{"compound": "Hg2GeTe4", "space_group": "I-4", "system": "temperature: 300", "method": "Boltzmann equation in r²SCAN+rVV10", "mean κ_lat at T = 300 K obtained by solving the phonon Boltzmann equation with r2SCAN force constants [W/m-K]": 1.09, "r2SCAN BTE phonon thermal conductivity κph in the direction of poorest heat conduction at 300 K [W/m-K]": 0.79, "highest-to-lowest directional ratio of lattice thermal conductivity κl at 300 K obtained by solving the BTE with r2SCAN force constants": 1.57, "⟨Γ/ω⟩ (phonon BTE, r2SCAN, 300 K) [%]": 2.60, "proportion of κL due to wave-like phonon tunnelling at 300 K (Boltzmann equation, r2SCAN) [%]": 5.00, "experiment": "thermal conductivity 1 W/(m K) (polycrystal, 323 K, less the electrons' part)"}
{"compound": "Ho2MgTe4", "space_group": "Fd-3m", "system": "temperature: 300", "method": "Boltzmann equation in r²SCAN", "mean κ_lat at T = 300 K obtained by solving the phonon Boltzmann equation with r2SCAN force constants [W/m-K]": 3.30, "r2SCAN BTE phonon thermal conductivity κph in the direction of poorest heat conduction at 300 K [W/m-K]": 3.30, "highest-to-lowest directional ratio of lattice thermal conductivity κl at 300 K obtained by solving the BTE with r2SCAN force constants": 1.00, "⟨Γ/ω⟩ (phonon BTE, r2SCAN, 300 K) [%]": 1.47, "proportion of κL due to wave-like phonon tunnelling at 300 K (Boltzmann equation, r2SCAN) [%]": 3.45}
{"compound": "LiBaSb", "space_group": "P63/mmc", "system": "temperature: 300", "method": "Boltzmann equation in r²SCAN", "mean κ_lat at T = 300 K obtained by solving the phonon Boltzmann equation with r2SCAN force constants [W/m-K]": 3.52, "r2SCAN BTE phonon thermal conductivity κph in the direction of poorest heat conduction at 300 K [W/m-K]": 3.16, "highest-to-lowest directional ratio of lattice thermal conductivity κl at 300 K obtained by solving the BTE with r2SCAN force constants": 1.17, "⟨Γ/ω⟩ (phonon BTE, r2SCAN, 300 K) [%]": 0.83, "proportion of κL due to wave-like phonon tunnelling at 300 K (Boltzmann equation, r2SCAN) [%]": 1.21}
{"compound": "Cu2CdGeTe3S", "space_group": "Cm", "system": "temperature: 300", "method": "Boltzmann equation in r²SCAN", "mean κ_lat at T = 300 K obtained by solving the phonon Boltzmann equation with r2SCAN force constants [W/m-K]": 3.83, "r2SCAN BTE phonon thermal conductivity κph in the direction of poorest heat conduction at 300 K [W/m-K]": 3.36, "highest-to-lowest directional ratio of lattice thermal conductivity κl at 300 K obtained by solving the BTE with r2SCAN force constants": 1.26, "⟨Γ/ω⟩ (phonon BTE, r2SCAN, 300 K) [%]": 2.06, "proportion of κL due to wave-like phonon tunnelling at 300 K (Boltzmann equation, r2SCAN) [%]": 1.75}